r2SCAN meta-GGA predicts that Al3InN4 (space group P3m1, No. 156) (+1% uniaxial strain along [0001]) has a strain energy Es of 1.171 meV per atom and a uniaxial stress (tension positive) of 3.322 GPa.
r²SCAN+D3(BJ)-ATM predicts that Al4P3ScSe3 (space group Pmm2, No. 25) has a CBM effective mass of 0.60 m_0.
optB86b-vdW predicts that HfPtSe8SnTi (space group P2/m, No. 10) (remark: doubtful: it includes the strain energy of another functional's geometry) has a heat of formation of -0.73 eV/atom.
evGW0@r²SCAN gives PbPt2SiTi2 (space group R3m, No. 160) a calculated bandgap of 1.02 eV.
SCAN+rVV10 gives AlLuZn (space group Imma, No. 74) (on the lattice of LaZnAl) (remark: doubtful: the average over energy may be far from the value at the Fermi level itself, and can even change the other way) a DOS near EF (about ±0.2 eV) of 0.645 states/eV per atom.
r2SCAN meta-GGA predicts that AuCsMnTe2 (space group Cmme, No. 67) (remark: not the ground state) has a calculated bandgap of 1.36 eV.
DFT (PBEsol) gives Rb2VBr4I2 (space group C2/m) (remark: without LO-TO splitting) a top zone-centre optical mode of 246 cm^-1.
DFT-LDA gives H3LiOS (space group C2/m, No. 12) (remark: doubtful: it includes the strain energy of another functional's geometry) a heat of formation of -0.97 eV/atom.
DFT (PBEsol) gives Mg4SSe2Te (space group Amm2, No. 38) a mean electronic dielectric constant ε∞ of 4.910 and a n_avg (long-wavelength limit, mean over directions) of 2.216.
DFT (PBEsol) gives As3Ge2Mg2P (space group C2, No. 5) a bulk modulus K of 59 GPa.
MACE-MPA-0 (machine-learned potential) gives AcK2LaO4 (space group P2/m, No. 10) a VRH shear modulus G of 33.49 GPa, a Young's modulus (Voigt–Reuss–Hill average) of 84.23 GPa, a Voigt-Reuss-Hill Poisson ratio ν_VRH of 0.258, a vL (polycrystal) of 4.406 km s⁻¹, a transverse acoustic velocity vT in polycrystalline form of 2.518 km s⁻¹ and a Debye temperature ΘD from the average sound velocity of 307.1 K.
HSE06 hybrid DFT gives CdSe2Zn (space group I-42d, No. 122) a calculated bandgap of 1.82 eV. Experimentally, CdSe2Zn (alloy, F-43m) has a band gap of 2.1 eV (experimental value quoted from Adachi's 2009 compilation).
r2SCAN meta-GGA gives Au2BaNi (space group R-3m, No. 166) a ρab (phonon-limited, 300 K) of 12.40 μΩ cm, a phonon contribution to the c-axis resistivity at 300 K of 89.19 μΩ cm, a total EPC strength λ of 0.265 and an electronic mean free path at T = 300 K of 8.753 nm.
SCAN+rVV10 gives YNaO2 (space group C2/m) an average volume per atom of 13.5 Å^3/atom. Experimentally, YNaO2 (C2/c) has a volume of 13.62 Å³/atom (diffraction).
r2SCAN meta-GGA predicts that AlCe3N (space group Pm-3m, No. 221) (remark: doubtful; without LO-TO splitting) has a top zone-centre optical mode of 347 cm^-1.
r²SCAN+D3(BJ) gives Ga3InSe2Te2 (space group R3m, No. 160) (-1% biaxial strain in the (0001) plane) a strain component in the direction normal to (0001) of 0.655 %.
r2SCAN meta-GGA gives Na4SSe (space group P4/mmm, No. 123) a Na2S–Na2Se mixing energy (Fm-3m endmembers as reference) of 4.682 meV per atom.
HSE06 hybrid DFT predicts that Cl6NaRbTe (space group P312, No. 149) (remark: doubtful: it includes the strain energy of another functional's geometry) has a heat of formation of -1.24 eV/atom.
TM predicts that AgRhSe2 (space group R-3m, No. 166) has a heat of formation of -0.19 eV/atom.
r2SCAN meta-GGA gives MgO2Zn (space group P4/mmm, No. 123) (at 5 GPa) a κl,avg (300 K) of 27.20 W/(m·K), a lattice contribution to the thermal conductivity normal to the c axis at 300 K of 27.78 W/(m·K), a c-axis component of the lattice thermal conductivity tensor at 300 K of 26.06 W/(m·K) and an isotropic average of the lattice thermal conductivity tensor at 300 K in the absence of isotopic disorder of 28.20 W/(m·K).
r²SCAN+D3(BJ) predicts that Al4As6BGa (space group Cm, No. 8) has an average volume per atom of 21.0 Å^3/atom.
DFT (PBEsol) gives NbPd2P2 (space group P-3m1) an average volume per atom of 15.4 Å^3/atom.
DFT-LDA gives AgCsF6Hf (space group P312, No. 149) (+6.75% shear strain between [1-100] and [11-20]) a strain energy Es of 0.262 meV per atom and a shear stress component of 0.128 GPa.
MS-B86bl predicts that MoTe2 (space group P-6m2, No. 187) (+2% biaxial strain in the (0001) plane) has a calculated minimum direct band gap of 0.935 eV. Experiment gives unstrained MoTe2 (P63/mmc) a smallest direct gap of 1.06 eV (spectroscopic ellipsometry).